First-principles data

At the TPSS level, WCaBa$_{2}$O$_{6}$ in C2/m (under uniaxial strain of +2% in the [001] direction, other dimensions fixed) shows a calculated minimum direct band gap of 2.916 eV. When unstrained WCaBa2O6 (I4/m) is measured, the band gap is 3.6 eV (powder, diffuse reflectance).